We ran PBE on 211 MAX phase Zr$_{2}$AlC(11$\bar{2}$0) (thickness t = 6.6 Å) and found that its theoretical electronic band gap is 0.0 eV. We ran HSE06 on NaLuS$_{2}$(11$\bar{2}$0) (R$\bar{3}$m) (thickness t = 7.6 Å) and found that its theoretical electronic band gap is 3.6 eV. We ran HSE06@PBE on the (11-20) surface of Na2PdC2 (P-3m1) (8.9 Å film) and found that its theoretical electronic band gap is 1.6 eV. As measured, bulk Na2PdC2 (P-3m1) has a smallest direct gap of 2.09 eV (powder, diffuse reflectance). We ran SCAN on SnSi7 (Cm) and found that its theoretical electronic band gap is 0.4 eV. When Nb$_{3}$Sn(1 1 1) (Pm$\bar{3}$m) (thickness t = 9.6 Å) is calculated with WC, the theoretical electronic band gap is 0.0 eV. Experiment gives bulk Nb3Sn (phase not stated) a band gap of 0 eV (a metal, no gap). When LaTaO$_{4}$(1 0 0) (I$\bar{4}$m2) (thickness t = 4.0 Å) is calculated with r2SCAN, the theoretical electronic band gap is 4.6 eV. When CrF3 (R-3c) is calculated with HSE06, the theoretical electronic band gap is 4.6 eV. We ran PW91 on a sheet of AgBP2S6 (C2) (3 layers) and found that its theoretical electronic band gap is 1.1 eV. We ran BLYP on ilmenite-type LiNbO3 (R-3) and found that its theoretical electronic band gap is 4.0 eV. In the lab, LiNbO3 (trigonal, R3c) shows a band gap of 4.0 eV. We ran HSE06@PBE on CsSrBr$_{3}$(1 0 0) (Pnma) (thickness t = 8.4 Å) and found that its theoretical electronic band gap is 5.4 eV. We ran LDA on ZrTiSi$_{2}$(0 1 0) (Pmc2$_{1}$) (thickness t = 15.3 Å) and found that its theoretical electronic band gap is 0.0 eV. When a two-dimensional (2D) nanosheet of Zr$_{3}$SnS$_{8}$ (P$\bar{3}$m1) (3-layer) is calculated with PBE+D3(BJ), the theoretical electronic band gap is 0.0 eV. When In$_{2}$Al$_{2}$PAs$_{3}$ (Amm2) is calculated with HSE06, the theoretical electronic band gap is 1.7 eV. We ran HSE06@PBE on BeZnO$_{2}$(1 1 0) (I$\bar{4}$2d) (thickness t = 4.6 Å) and found that its theoretical electronic band gap is 4.4 eV. When wurtzite SiGe(10$\bar{1}$0) (H-capped slab of thickness 10.2 Å) is calculated with HSE06@PBE, the theoretical electronic band gap is 1.5 eV. Experimentally, Si0.5Ge0.5 (alloy, amorphous) has an optical gap of 1.43 eV (film, hydrogenated a-Si,Ge:H, about 50 at.% Ge, magnetron sputtered, Tauc plot). We ran HSE06@PBE on Ta$_{2}$O$_{5}$(0 1 0) (Cmmm) (thickness t = 6.5 Å) and found that its theoretical electronic band gap is 3.8 eV. Experimentally, bulk Ta2O5 (phase not stated) has a band gap of 4.0 eV (approximate). When a two-dimensional (2D) nanosheet of Bi$_{4}$SeTe$_{5}$ (P2/m) (2-layer) is calculated with PBE+D3, the theoretical electronic band gap is 0.5 eV. We ran PBEsol on SrCa3Mg8 (P3m1) and found that its theoretical electronic band gap is 0.0 eV. When SrZrO3 (Pnma) is calculated with WC, the theoretical electronic band gap is 3.7 eV. We ran PBE on Ge$_{2}$Si (Cmcm) (remark: doubtful: the gap is so narrow that the bands may be crossed or inverted) and found that its theoretical electronic band gap is 0.1 eV. We ran PBE on LaAgO$_{2}$(11$\bar{2}$0) (R$\bar{3}$m) (thickness t = 7.7 Å) and found that its theoretical electronic band gap is 2.5 eV. When CaLaCu$_{4}$Ge$_{4}$(0 1 0) (C2/m) (thickness t = 8.4 Å) is calculated with PBE, the theoretical electronic band gap is 0.0 eV. When GaAlWO$_{6}$(1 0 0) (P$\bar{4}$2$_{1}$m) (thickness t = 9.2 Å) is calculated with PBE0@PBE, the theoretical electronic band gap is 4.0 eV. We ran HSE06@PBE on HgZnS2 (P3m1) and found that its theoretical electronic band gap is 1.5 eV.